Simulation summary

- Ti4AlSb (C2/m): r²SCAN+SOC DOS within ~0.2 eV of EF 0.822 states/eV per atom
- cadmium silicon phosphide chalcopyrite, vanadium replacing cadmium, substitution level 1/10: HSE06 hybrid DFT (remark: doubtful) calculated max. energy gap near EF 1.325 eV; vs experimental value: undoped CdSiP2 (chalcopyrite, I-42d): band gap 2.2 eV (0 K)
- Mg2 O3 Zn1(100) (Cmc2_1, No. 36), 9.8 Å thick film: HSE06 hybrid DFT electron affinity 2.37 eV
- Na1 Rb1 Se1 (P4/nmm, No. 129): r2SCAN meta-GGA reciprocal of the direction-averaged inverse hole effective mass 1.259 m₀
- Ag3 Ca2 Cu1 Ni6 (Imm2, No. 44): PET-OMat-S (machine-learned potential) Hill shear modulus 50.45 GPa, polycrystalline Young's modulus (Hill) 130.4 GPa, highest zone-center phonon frequency of the computed cell 268.2 cm-1, excess enthalpy over a mechanical mixture of P6/mmm CaNi3Cu2 and P6/mmm CaNi3Ag2 9.719 meV/atom, ν_VRH 0.293, vL (polycrystal) 4.900 km/s
- Rb4ZnCdPbSn (Cm): DFT-LDA (remark: doubtful: it includes the strain energy of another functional's geometry) ΔHf -0.16 eV/atom
- Ba2 Br2 C1 N1 P1 (Cm, No. 8): r2SCAN meta-GGA Hill shear modulus 8.27 GPa, polycrystalline Young's modulus (Hill) 22.64 GPa, ν_VRH 0.369, vL (polycrystal) 3.236 km/s, polycrystalline transverse sound velocity 1.475 km/s, Debye temperature derived from elastic moduli 158.1 K
- Cl4 Li1 Tl1 (C2/m, No. 12), sheet, 2-layer stack: rVV10 conduction-band effective mass 0.47 m₀
- Mg2Au2Ag3 (C2/m): DFT-LDA (remark: doubtful: it includes the strain energy of another functional's geometry) ΔHf -0.31 eV/atom
- S1 Sb5 Sr8 (I-4, No. 82), neutral strontium self-interstitial, 28-atom supercell: r2SCAN meta-GGA largest host-atom relaxation distance 0.450 Å
- Ta2 Ti1 W3 (P4/mmm, No. 123), hafnium replacing tantalum, substitution level 1/8: MS-PBEl DOS within ~0.4 eV of EF 1.102 states/eV per atom
- Al1 In1 S2 Se1 (Cmc2_1, No. 36), sheet, 2-layer stack: rev-vdW-DF2 cleavage energy 0.27 J/m^2
- Al1 Nb1 Ni1 Ru1(110) (F-43m, No. 216), 4.3 Å thick film: HISS (remark: doubtful: it includes the strain energy of another functional's geometry) surface energy γ 2.20 J/m^2
- Ir1 La2 Pt3 Sn4 (C222, No. 21), neutral tin vacancy (site 1 of 3), 30-atom supercell: r2SCAN meta-GGA DOS within ~0.4 eV of EF 0.596 states/eV per atom
- In1 Nb5 (P4/mmm, No. 123): r2SCAN meta-GGA DOS within ~0.4 eV of EF 0.806 states/eV per atom
- Ba3 O6 Ti2 (I4/mmm, No. 139): r2SCAN meta-GGA ΔHf -3.10 eV/atom
- Cu2 Si2 U1 (I4/mmm, No. 139): rVV10 DOS within ~0.4 eV of EF 1.089 states/eV per atom, degree of spin polarisation around EF 67.47 %, highest spin magnetic moment among all atomic sites 2.096 Bohr magnetons; vs experimental value: ordered moment 2 μB (for U, neutron powder diffraction)
- Cd7 Se2 Te5 (R3m, No. 160), neutral cadmium vacancy (site 1 of 7), 42-atom supercell: HSE06 hybrid DFT calculated max. energy gap near EF 0.688 eV, calculated energy gap between occupied and unoccupied states 0.000 eV; vs experimental value: Cd7 Se2 Te5 (alloy, F-43m): band gap 1.39 eV (film, 295 K, band-edge)
- Cu1 Sc1 Se2 (P3m1, No. 156): r²SCAN+D3(BJ)-ATM average volume per atom 20.6 Å³ per atom
- S5 Te1 Ti3 (P3m1, No. 156), neutral titanium vacancy (site 3 of 3), 36-atom supercell, referenced to the pure elements: r2SCAN meta-GGA (remark: doubtful: it includes the strain energy of another functional's geometry) defect formation energy 4.30 eV
- Co5 In2 Ni1 (I4/mmm, No. 139): RPA@PBEsol (remark: doubtful: it includes the strain energy of another functional's geometry) excess enthalpy over a mechanical mixture of Pm-3m Ni3In and Pm-3m Co3In 3.035 meV/atom
- Bi1 Ca1(110) (P4/mmm, No. 123), 7.9 Å thick film: BEEF-vdW (remark: doubtful) DOS within ~0.2 eV of EF 0.910 states/eV per atom
- AgAlO2 (silver aluminate) (I-42d, No. 122), (110) facet, 10.5 Å thick film: HISS E_vac − E_VBM 7.30 eV
- Zr4CN (I41md), (110) surface, 5.4 Å film: r2SCAN meta-GGA work function φ 3.12 eV
- Al1 O6 Sc1 Y2 (R-3, No. 148): N12 conduction-band effective mass 1.02 m₀
- Rh2 Y1 Zn2(101) (P4/mbm, No. 127), 11.2 Å thick film: HISS calculated band gap 0.00 eV
- Al5 As1 P1 Sb3 (Imm2, No. 44): HSE12 calculated band gap 1.78 eV
- ZrSnS3Se (Pmn21), sheet, 3 layers: rMS-RPBEl calculated band gap 0.35 eV
- In2 Nb3 Rh4 V1 (Amm2, No. 38): OFR2 (remark: doubtful: the average over energy may be far from the value at the Fermi level itself, and can even change the other way) DOS within ~0.4 eV of EF 0.830 states/eV per atom
- Ge2 Pd7 Sc1, (100) film, slab thickness of about 8 Å, indexed in the ordered cell, Pd atoms nearest the surface replaced with Ni: BEEF-vdW (remark: doubtful: the cells may differ in a second way, such as a distortion that only some of them made, so their differences needn't come from the stated change) DOS within ~0.2 eV of EF 0.546 states/eV per atom
- ScPt2 (Fddd), Zn substituting for Pt (next to 6 Pt and 6 Sc), 1 in 16: optB88-vdW (remark: doubtful: it includes the strain energy of another functional's geometry) substitutional energy 0.94 eV
- Mo1 O6 Ta1 V1(100) (P-42_1m, No. 113), 7.1 Å thick film: r2SCAN meta-GGA electron affinity 5.11 eV